{"formula": "Y3Ga2Ge2", "sg": "C2/m, No. 12", "xc": "r2SCAN meta-GGA", "computed bandgap energy [eV]": 0.00}
{"formula": "Rb3CaSn2Cl9", "sg": "P-3m1, No. 164", "xc": "r2SCAN+rVV10", "computed bandgap energy [eV]": 2.63}
{"formula": "rock-salt SrS", "lab value": "band gap = 4.3 eV (face-centred cubic)", "xc": "HSE06 hybrid DFT", "computed bandgap energy [eV]": 3.44}
{"formula": "ScPuO3", "sg": "Pnma, No. 62", "xc": "HSE06 hybrid DFT", "computed bandgap energy [eV]": 2.96}
{"formula": "BaNiSn2", "sg": "Cmmm, No. 65", "xc": "r2SCAN meta-GGA", "computed bandgap energy [eV]": 0.00}
{"formula": "Cs2PbIBrCl2", "sg": "I4mm", "xc": "HSE06 hybrid DFT", "computed bandgap energy [eV]": 3.18}
{"formula": "Sr6Co3FeO12", "sg": "C2", "xc": "r2SCAN+U", "computed bandgap energy [eV]": 1.16}
{"formula": "Rb2K2IrO4", "sg": "C2/m", "xc": "HSE06 hybrid DFT", "computed bandgap energy [eV]": 2.37}
{"formula": "Ag3Ru(NH3)6(CN)6·2H2O", "sg": "P-1, No. 2", "xc": "r2SCAN+rVV10", "computed bandgap energy [eV]": 0.99}
{"formula": "Cs4Pu3O10", "sg": "Amm2, No. 38", "xc": "r2SCAN meta-GGA", "computed bandgap energy [eV]": 0.34}
{"formula": "C10H14O2", "sg": "Cc, No. 9", "xc": "HSE06 hybrid DFT", "computed bandgap energy [eV]": 6.02}
{"formula": "SrCuScS3", "sg": "P21/m", "lab value": "SrCuScS3 (Cmcm): band gap = 2.24 eV (powder, diffuse reflectance)", "xc": "HSE06 hybrid DFT", "computed bandgap energy [eV]": 1.48}
{"formula": "AcCuS2", "sg": "P21/c", "xc": "r2SCAN meta-GGA", "computed bandgap energy [eV]": 1.56}
{"formula": "K2YPaS4", "sg": "P2/m, No. 10", "xc": "r2SCAN+rVV10", "computed bandgap energy [eV]": 0.00}
{"formula": "Rh2ZrGe", "sg": "Cmcm, No. 63", "xc": "r2SCAN meta-GGA", "computed bandgap energy [eV]": 0.00}
{"formula": "Ca2Pd4GaSi3", "sg": "P-4m2, No. 115", "xc": "r2SCAN meta-GGA", "computed bandgap energy [eV]": 0.00}
{"formula": "Cs4PrAc3S8", "sg": "R-3m, No. 166", "xc": "r2SCAN+rVV10", "remark": "4f levels left out", "computed bandgap energy [eV]": 2.80}
{"formula": "Ni2GeTe", "sg": "Pmmn, No. 59", "xc": "HSE06 hybrid DFT", "computed bandgap energy [eV]": 0.00}
{"formula": "Ni3PtO6", "sg": "R3, No. 146", "xc": "HSE06 hybrid DFT", "computed bandgap energy [eV]": 0.27}
{"formula": "CrZn7", "sg": "Fm-3m, No. 225", "xc": "r2SCAN meta-GGA", "computed bandgap energy [eV]": 0.00}
{"formula": "MnNb3S6", "sg": "P6322", "lab value": "band gap = 0 eV (metallic, no gap)", "xc": "HSE06 hybrid DFT", "computed bandgap energy [eV]": 0.00}
{"formula": "CoClF2", "sg": "P-1, No. 2", "xc": "HSE06 hybrid DFT", "computed bandgap energy [eV]": 3.30}
{"formula": "CsBe2SbCl8", "sg": "R-3, No. 148", "xc": "HSE06 hybrid DFT", "computed bandgap energy [eV]": 4.25}
{"formula": "ScAm3O6", "sg": "R-3", "xc": "r2SCAN meta-GGA", "computed bandgap energy [eV]": 0.23}